formula & symmetry & system & theory & WF [eV] & lab value \\
\hline
Ca$_5$Al$_2$ & R$\bar{3}$m & (01$\bar{1}$2) surface & r2SCAN & 2.53 & - \\
YFe$_2$Si$_2$ & I4/mmm & (001) surface & r2SCAN & 2.49 & - \\
Zr5Sn3 & P63/mcm & (11-22) surface & r2SCAN & 3.82 & - \\
Y$_3$C$_2$ & C2/m & (010) surface & r2SCAN & 2.38 & - \\
Zr$_3$HgO & Cmcm & (021) surface & r2SCAN & 4.10 & - \\
Pb$_8$Te & I4/mmm & (301) surface & r2SCAN & 3.86 & - \\
TmNiGa & Pnma & (210) surface, spin-restricted & r2SCAN & 3.61 & - \\
Mn$_3$Co$_4$Al & I4/mmm & (105) surface & r2SCAN & 4.05 & - \\
Ti2SiC & P63/mmc & (10-10) surface & r2SCAN & 4.10 & - \\
FeSi2 & Cmce & (101) surface, no spin & r2SCAN & 4.91 & FeSi2 (Cmce): work function = 4.7 eV (film, ultraviolet photoelectron spectroscopy) \\
Zr4TaAl3 & I4/mcm & (411) surface & r2SCAN & 3.88 & - \\
ReRh$_2$Pt$_2$ & C2/m & (10$\bar{1}$) surface & r2SCAN & 4.88 & - \\
TaCoSi & Pnma & (013) surface, spin-restricted & r2SCAN & 4.48 & - \\
SrAg3Sb2 & P-3m1 & (01-12) surface & r2SCAN & 4.60 & - \\
ThCr2Si2-type LaCo$_2$Si$_2$ & - & (103) surface & r2SCAN & 3.64 & - \\
MnNiAs & Pnma & (210) surface & r2SCAN & 4.44 & - \\
Ti$_2$Mn$_3$Ge & P6$_3$/mmc & (0001) surface & r2SCAN & 4.00 & - \\
Ca$_5$Ir$_3$O$_{12}$ & P$\bar{6}$2m & (10$\bar{1}$0) surface & r2SCAN & 5.16 & - \\
Y$_5$Ir$_3$ & P6$_3$/mcm & (10$\bar{1}$2) surface & r2SCAN & 3.07 & - \\
TiNb$_2$C$_2$ & R$\bar{3}$m & (0001) surface & r2SCAN & 4.73 & - \\
Na13Pb2 & P-1 & (001) surface & r2SCAN & 2.52 & - \\
h-TiAl$_2$ & - & (100) surface & r2SCAN & 4.24 & - \\
LiNb$_2$O$_5$ & Cmcm & (130) surface & r2SCAN & 3.15 & - \\
Hf6RuGa2 & P-62m & (10-10) surface & r2SCAN & 4.13 & - \\
L21 Ni$_2$TiIn & - & (311) surface, spin-restricted & r2SCAN & 4.11 & - \\
Mn$_2$CoIn & Imm2 & (010) surface & r2SCAN & 4.33 & - \\
Ti$_6$MnRu$_5$ & Immm & (323) surface, spin-restricted & r2SCAN & 3.74 & - \\
Mn$_3$Al & I4/mmm & (112) surface & r2SCAN & 4.60 & - \\
Co$_2$GaAl & Fm$\bar{3}$m & (110) surface & r2SCAN & 4.95 & - \\
Sc$_3$CdN & Pm$\bar{3}$m & (110) surface & r2SCAN & 2.69 & - \\
Ti$_2$CrRh & Fm$\bar{3}$m & (110) surface & r2SCAN & 4.50 & - \\
Hf$_2$Zn & I4/mmm & (103) surface & r2SCAN & 4.36 & - \\